{"formula": "WOs3", "sg": "P63/mmc", "case": "(0001) slab", "xc": "RPBE", "remark": "on (0001), next to Os and W", "barrier to splitting adsorbed N2 in RPBE [eV]": 1.47, "barrier to splitting gaseous N2 in RPBE [eV]": 1.18, "energy of N2's fragments side by side in RPBE [eV]": 0.14, "transition-state energy for splitting N2 in RPBE [eV]": 1.176}
{"formula": "Cu3AsSeS3", "sg": "Cm", "xc": "r2SCAN", "formation energy [eV/atom]": -0.26}
{"formula": "Ca2ZnF6", "sg": "P-31m", "xc": "a hybrid's calculation of manganese's light (HSE06 ΔSCF on r2SCAN+U's structure, scaled to measurement)", "energy of Mn²⁺'s emission [eV]": 2.256}
{"formula": "AgCdInSe3", "sg": "Cm", "case": "(51-2) slab", "xc": "r2SCAN+rVV10", "surface energy [J/m2]": 0.46}
{"formula": "monoclinic Y2MoO6", "case": "point defect As_{i}", "xc": "the study of a defect (r2SCAN, against HSE06's band edges, with one trapped carrier's self-interaction removed)", "defect's formation energy in mid-gap, under the growth that favours it [eV]": 1.79, "interstitial's formation energy in mid-gap, from its element [eV]": 1.79}
{"formula": "MnCo", "sg": "P4/nmm", "xc": "r2SCAN", "formation energy [eV/atom]": -0.12}
{"formula": "Fe7Co24Ge", "sg": "Pm-3m", "xc": "r2SCAN", "volume [Å³/atom]": 11.1}
{"formula": "Pd6B", "sg": "C2/c", "xc": "r2SCAN", "formation energy [eV/atom]": -0.20}
{"formula": "NiSbS3", "sg": "C2/m", "xc": "r2SCAN+rVV10", "net magnetic moment [μB/atom]": 0.00}
{"formula": "Cs4AuCl3", "sg": "Cmmm", "xc": "r2SCAN+rVV10", "density [g/cm³]": 4.08, "energy above competing phases [meV/atom]": 60, "cohesive energy [eV/atom]": 3.13}
{"formula": "K2SnSe3", "sg": "Cmce", "xc": "DD-r2SCANH with spin-orbit coupling", "excess of the least direct gap over the band gap by DD-r2SCANH [eV]": 0.00}
{"formula": "Sr32NbV7N32", "sg": "P1", "xc": "r2SCAN", "net magnetic moment [μB/atom]": 0.00}
{"formula": "Cu7PS6", "sg": "P213", "xc": "HSE06", "volume [Å³/atom]": 16.3}
{"formula": "Ho4Se3", "sg": "R-3m", "case": "(01-15) slab", "xc": "r2SCAN+rVV10", "work function [eV]": 2.97}
{"formula": "Pd5Pt3", "sg": "R-3m", "xc": "r2SCAN", "shear modulus [GPa]": 62, "Young's modulus [GPa]": 169}
{"formula": "Zr5C4O", "sg": "R-3m", "xc": "r2SCAN", "density [g/cm³]": 6.67, "energy above competing phases [meV/atom]": 49, "cohesive energy [eV/atom]": 7.56, "states at Fermi level [per eV per atom]": 0.30}